Computed values

VNb3N4(11-20) surface (#187), 4.4 Å thick film
functional: r2SCAN meta-GGA
calculated VBM–CBM gap: 0.00 eV

In3NPAs(010) surface (#8), 4.0 Å thick film
functional: r2SCAN meta-GGA
electron affinity: 3.64 eV

LaBN2 (P-1), neutral B vacancy (site 1 of 3), 24-atom cell, from the pure elements
functional: DFT (PBEsol)
formation enthalpy: 5.61 eV

ZrYCl2 (#160), 2D slab, number of layers: 2
functional: DFT-LDA
remark: doubtful
electron work function: 5.17 eV

NiCo4Si10 (#12), neutral interstitial silicon (Si_i), 45-atom host supercell, chemical potentials taken from the elemental phases
functional: MACE-MPA-0 (machine-learned potential)
formation enthalpy: 3.17 eV

α-germanium selenide, 2D slab, 1L nanosheet
functional: r2SCAN+rVV10
electron affinity: 3.44 eV
measured: GeSe (Pnma): electron affinity = 4.27 eV (ionisation energy less the band gap)

PtAs (P63/mmc), (11-20) surface, 3.9 Å film
functional: r2SCAN+rVV10
remark: doubtful: it includes the strain energy of another functional's geometry
γ_surf: 0.46 J/m2

SnPb2Se3(100) surface (#139), 6.4 Å thick film
functional: optB86b-vdW
remark: doubtful: it includes the strain energy of another functional's geometry
γ_surf: 0.64 J/m2

W3Nb2(010) surface (#69), 9.1 Å thick film
functional: DFT (PBE)
DOS within ~0.2 eV of E_F: 0.797 states/eV per atom

scandia(100) surface (#12), 22.5 Å thick film
functional: DFT (PBEsol)
γ_surf: 1.06 J/m2

SnMg4SiO8 (#216)
functional: DFT (PBEsol)
G_H: 81.34 GPa
Hill Young's modulus E_H: 208.7 GPa
frequency of the highest optical mode at Γ in the computed cell: 777.9 cm-1
mixing energy relative to Mg2SnO4 and Mg2SiO4 in the Fd-3m structure: 30.84 meV/atom
polycrystalline Poisson's ratio ν (Hill average): 0.283
aggregate compressional wave velocity V_P: 7.963 km s⁻¹

In4GaSb5 (Imm2), (100) surface, 9.1 Å film
functional: PW91
calculated VBM–CBM gap: 0.79 eV
measured: bulk Ga0.2In0.8Sb (alloy, F-43m): band gap = 0.23 eV (polycrystal, 300 K, electrical and optical)

Zn4CdSe5 (#119)
functional: DFT (PBEsol)
lattice constant a: 4.040 Å
c lattice constant: 28.78 Å
theoretical density: 5.435 g cm⁻³
average nearest-neighbor distance ⟨d_NN⟩: 2.464 Å
shortest interatomic contact: 2.444 Å

Sn2GeSi5 (Amm2), neutral Sn-on-Ge antisite, 32-atom cell
functional: r2SCAN meta-GGA
calculated E_LUMO − E_HOMO: 0.174 eV

WSSe (R3m), sheet, 3 layers
functional: rVV10
remark: doubtful
electron affinity: 3.43 eV

AlGa4N3P2 (#160), nitrogen-site silicon (Si_N) (next to 1 Al and 3 Ga), 11.1% Si-doped
functional: r2SCAN+D3(BJ)
remark: doubtful
DOS within ~0.4 eV of E_F: 0.125 states/eV per atom

In3NiPd(11-20) surface (#156), 4.4 Å thick film
functional: DFT (PBE)
DOS within ~0.2 eV of E_F: 0.523 states/eV per atom

rock-salt scandium phosphide(001) surface (#225), 15.8 Å thick film
functional: DFT (PBEsol)
DOS within ~0.2 eV of E_F: 0.135 states/eV per atom

Au2MgSiS4 (#31), 2D slab, 1L nanosheet
functional: PBE+D3(BJ)
cleavage energy: 0.46 J/m2

NbTaHfC3 (#107), neutral antisite hafnium on the niobium sublattice (Hf_Nb), 30-atom simulation cell
functional: DFT-LDA
DOS within ~0.4 eV of E_F: 0.300 states/eV per atom

MoWS4 (#8)
functional: PBE+rVV10L
remark: doubtful: it includes the strain energy of another functional's geometry
formation energy: -0.92 eV per atom

hafnium diselenide, 2D slab
functional: HSE06 hybrid DFT
ionization energy: 6.11 eV

HfZrC2 (P4/mmm), (110) surface, 4.7 Å film
functional: PW91
remark: doubtful: it includes the strain energy of another functional's geometry
γ_surf: 1.82 J/m2

L10 FeNi (P4/mmm), (110) surface, 8.7 Å film
functional: DFT (PBEsol)
electron work function: 4.70 eV